Zn2SeTe (space group No. 156) by LDA => reciprocal of the direction-averaged inverse hole effective mass 0.178 mₑ
Ti5Ge (space group No. 65), in the Ti5Sn lattice by HSE06 => electronic DOS in a window of about ±0.2 eV centered on the Fermi energy 0.640 states/eV per atom
Hg7S2Se3Te2 (space group No. 160) by r2SCAN+rVV10 => heat of formation -0.2 eV/atom
ZnCrF6 (space group No. 148), +2.4% strain along [0001], no Poisson relaxation by MACE-MPA-0 (machine-learned potential) => E(ε) − E(0) 1.997 meV atom⁻¹, σ (uniaxial, tension positive) 1.983 GPa
Cu2Ni2AgAuIn4 (space group No. 8) by PET-OMat-S (machine-learned potential) => heat of formation -0.1 eV/atom
BaPt5 (space group P6/mmm) by r²SCAN (remark: doubtful) => electronic DOS in a window of about ±0.2 eV centered on the Fermi energy 0.685 states/eV per atom
beryllium oxide (space group No. 87) by WC => volume 8 Å^3/atom [measured: BeO (P63mc): volume 6.90 Å³/atom (diffraction)]
ScBiO3 (space group No. 9), -1.5% equibiaxial strain in (100) by PBEsol => volume 13 Å^3/atom [measured: unstrained ScBiO3 (C2): volume 13.73 Å³/atom (diffraction)]
ZrMo2C (space group No. 65) by PBEsol => electronic DOS in a window of about ±0.2 eV centered on the Fermi energy 0.846 states/eV per atom, Fermi velocity averaged over the Fermi surface 3.388 10⁵ m/s, unscreened plasma energy averaged over polarisation directions 4.905 eV, direction-averaged resistivity scaling figure of merit (ρ_0λ) 8.809 10⁻¹⁶ Ω m²
HfTiMoPt (space group No. 99) by PBEsol+DMFT => maximum dynamically screened moment of a d shell in the paramagnetic state 0.118 μB, max. instantaneous d moment 1.730 μB, effective mass enhancement 1.103
SrCaO4 (space group C2) by DD-r2SCANH => calculated energy band gap 7.0 eV
ScZn2Al (space group No. 123) by PBEsol => electronic DOS in a window of about ±0.2 eV centered on the Fermi energy 0.607 states/eV per atom, Fermi velocity averaged over the Fermi surface 5.473 10⁵ m/s, polycrystalline shear modulus in the Voigt-Reuss-Hill approximation 53.51 GPa, aggregate Young's modulus Y (VRH) 133.5 GPa, stiffness matrix element C11 139.3 GPa, stiffness matrix element C12 59.81 GPa